DFT results

Calculations on rhombohedral ordered Sc0.5Al0.5N (R-3m, rhombohedral) (5 GPa) with GAM yield an average volume per atom of 10 A^3/atom.
With PBEsol, we obtain for orthorhombic MoSi2Ti (Immm, orthorhombic) an average volume per atom of 14 A^3/atom.
Calculations on trigonal AgAlSe2 (P3m1, trigonal) with rev-vdW-DF2 yield an average volume per atom of 21 A^3/atom. As measured, AgAlSe2 (I-42d) has a volume of 23.83 Å³/atom (diffraction).
Calculations on L12 NbRh3 (-2% biaxial strain parallel to (111)) with HSE06 yield an average volume per atom of 14 A^3/atom. Measurements on unstrained NbRh3 (Pm-3m) find a volume of 14.34 Å³/atom (diffraction).
Calculations on orthorhombic ordered Sn0.5Si0.5O2 (Cmmm, orthorhombic) (-4.5% biaxial strain parallel to (001)) with SevenNet-l3i5 (machine-learned potential) yield an average volume per atom of 10 A^3/atom.
With r2SCAN, we obtain for hexagonal MgZn5 (P-62m, hexagonal) (remark: doubtful) an average volume per atom of 16 A^3/atom.
Calculations on AgHg2AlTe4 (I-42m) (at 3 GPa) with r2SCAN yield an average volume per atom of 31 A^3/atom.
Calculations on NiAs-type AuSn with r2SCAN yield an average volume per atom of 23 A^3/atom. When it is measured, the volume is 22.35 Å³/atom (diffraction).
Calculations on orthorhombic CN2SiTa4 (Pmm2, orthorhombic) with rMS-RPBEl yield an average volume per atom of 12 A^3/atom.
With mBEEF, we obtain for CdTi4SnC2 (P-6m2) an average volume per atom of 15 A^3/atom.
With PBEsol, we obtain for Mg5S4Te (I-4m2) an average volume per atom of 24 A^3/atom.
Calculations on tetragonal AgCoHf4 (P4/mmm, tetragonal) with PBEsol yield an average volume per atom of 18 A^3/atom.
Calculations on cubic Ag3PS4 (P-43m, cubic) with HSE06 yield an average volume per atom of 22 A^3/atom. Experiment gives Ag3PS4 (Pmn21) a volume of 21.32 Å³/atom (diffraction).
Calculations on monoclinic ordered ZnSnP0.5As1.5 (C2, monoclinic) with MACE-MPA-0 (machine-learned potential) yield an average volume per atom of 25 A^3/atom.
Calculations on monoclinic ordered MgGe2S1.5Se1.5 (Cm, monoclinic) with PET-OMAD-S (machine-learned potential) yield an average volume per atom of 20 A^3/atom.
With GAM, we obtain for orthorhombic Mo3Nb4Pt (Pmmm, orthorhombic) (+1.5% biaxial strain parallel to (001)) an average volume per atom of 17 A^3/atom.
With SevenNet-0 (machine-learned potential), we obtain for rhombohedral As3Ga5N2 (R3m, rhombohedral) an average volume per atom of 19 A^3/atom.
Calculations on Mo2ReSSe5 (Cm) (-2.4% biaxial strain in the (001) plane) with HSE06+D3(BJ) yield an average volume per atom of 18 A^3/atom.
Calculations on tetragonal BNbO4 (I-4, tetragonal) with PBEsol yield an average volume per atom of 18 A^3/atom. In the lab, BNbO4 (I41/amd) shows a volume of 8.81 Å³/atom (diffraction).
With PBEsol, we obtain for Sc2Te2S (C2/c) an average volume per atom of 25 A^3/atom.
With HISS+SOC, we obtain for rhombohedral BaPdZn2 (R-3m, rhombohedral) an average volume per atom of 25 A^3/atom.
With vdW-DF-cx, we obtain for trigonal Ca2Zn3 (P-3m1, trigonal) an average volume per atom of 24 A^3/atom.
Calculations on trigonal As2F2O6Se (P-3, trigonal) with BEEF-vdW yield an average volume per atom of 15 A^3/atom.
Calculations on trigonal Ag2As4Ba3Cd2 (P-3m1, trigonal) with WC yield an average volume per atom of 27 A^3/atom.
With revM06, we obtain for orthorhombic ordered PbSe0.5S0.25Te0.25 (Cmmm, orthorhombic) an average volume per atom of 30 A^3/atom.
Calculations on A15 SiV3 (uniaxially strained by -3% along [110]) with r2SCAN yield an average volume per atom of 13 A^3/atom. In experiments on unstrained SiV3 (Pm-3n), the volume is 13.03 Å³/atom (diffraction).
With r2SCAN+SOC, we obtain for trigonal ordered Ga0.5Al1.5NP (P3m1, trigonal) an average volume per atom of 15 A^3/atom.
Calculations on tetragonal AuCuY (I4mm, tetragonal) with r2SCAN-L yield an average volume per atom of 20 A^3/atom.
With PBEsol, we obtain for hexagonal GeNb2 (P-62m, hexagonal) an average volume per atom of 17 A^3/atom.
Calculations on monoclinic CdCu2GeSe3Te (Cm, monoclinic) (uniaxially strained by +0.5% along [010]) with r2SCAN yield an average volume per atom of 24 A^3/atom.
With PET-OMat-S (machine-learned potential), we obtain for HgPbTeSe (Pmm2) an average volume per atom of 39 A^3/atom.
Calculations on CuInTe2 (Pmn21) with r2SCAN yield an average volume per atom of 30 A^3/atom. As measured, CuInTe2 (I-42d) has a volume of 29.33 Å³/atom (diffraction).